Simulation summary

Q: What does TM give for ScZrRhCu (space group F-43m)?
A: The near-Fermi-level density of states (DOS, window half-width ≈ 0.2 eV) is 0.744 states/eV per atom and the average Fermi velocity is 3.937 10⁵ m/s.

Task: estimate the HSE06 hybrid DFT result for calcium indium tin hydride (CaInSnH) (space group P3m1) (remark: doubtful; without LO-TO splitting).
Answer: top zone-centre optical mode 1207 cm⁻¹

Task: estimate the PET-OMat-S (machine-learned potential) result for LaZr2Ga2 (space group I4/mmm).
Answer: C44 41.73 GPa, ν_H 0.339, polycrystalline longitudinal sound velocity 4.038 km s⁻¹, speed of sound (shear waves, polycrystal) 1.993 km s⁻¹ and Debye temperature Θ_D from the average sound velocity 231.5 K

Q: What does PET-OMat-S (machine-learned potential) give for magnesium mercury sulfide (MgHg₃S₄) (space group P3m1)?
A: The volume per atom is 26.0 Å^3/atom.

Q: What does DFT-LDA give for gallium aluminum nitride (GaAlN₂) (space group P4/nmm)?
A: The volume per atom is 8.7 Å^3/atom.

Q: What does PET-MAD-S 1.6 (machine-learned potential) give for niobium nitride (Nb₄N₅) (space group I4/m)?
A: The volume per atom is 11.2 Å^3/atom.
As measured, it has a volume of 11.28 Å³/atom (diffraction).

Q: What does r2SCAN-L give for intermetallic MoRhAg (space group Imm2)?
A: The near-Fermi-level density of states (DOS, window half-width ≈ 0.2 eV) is 0.739 states/eV per atom and the average Fermi velocity is 3.780 10⁵ m/s.

Q: What does SCAN+rVV10 give for BaIn2Sb (space group P4mm)?
A: The near-Fermi-level density of states (DOS, window half-width ≈ 0.2 eV) is 0.247 states/eV per atom and the average Fermi velocity is 6.337 10⁵ m/s.

Q: What does Stillinger-Weber (force field) give for Zn₂Cd₃Se₂Te₃ (space group Imm2)?
A: The volume per atom is 29.1 Å^3/atom.

Q: What does HSE06+D3(BJ) give for niobium tin sulfide (NbSn₃S₈) (space group P3̄m1)?
A: The volume per atom is 21.3 Å^3/atom.

Task: estimate the HSE06 hybrid DFT result for lithium copper oxide (Li₅CuO₄) (space group C2/m) ((100)-plane biaxial strain: -1%).
Answer: min. optical phonon freq. at Γ (imag. as negative) 263.1 cm⁻¹

Q: What does r2SCAN meta-GGA give for tungsten titanium tantalum carbide (WTi₂TaC₄) (space group R3m)?
A: The heat of formation is -0.71 eV per atom.